| formula | symmetry | system | method | volume [Å³/atom] | expt. |
|---|---|---|---|---|---|
| Mg-Ir compound MgIr3 | No. 44 | at 12 GPa | SCAN | 13.3 | - |
| TiIr | P4/mmm | - | r2SCAN+rVV10 | 14.7 | volume 14.74 Å³/atom (diffraction) |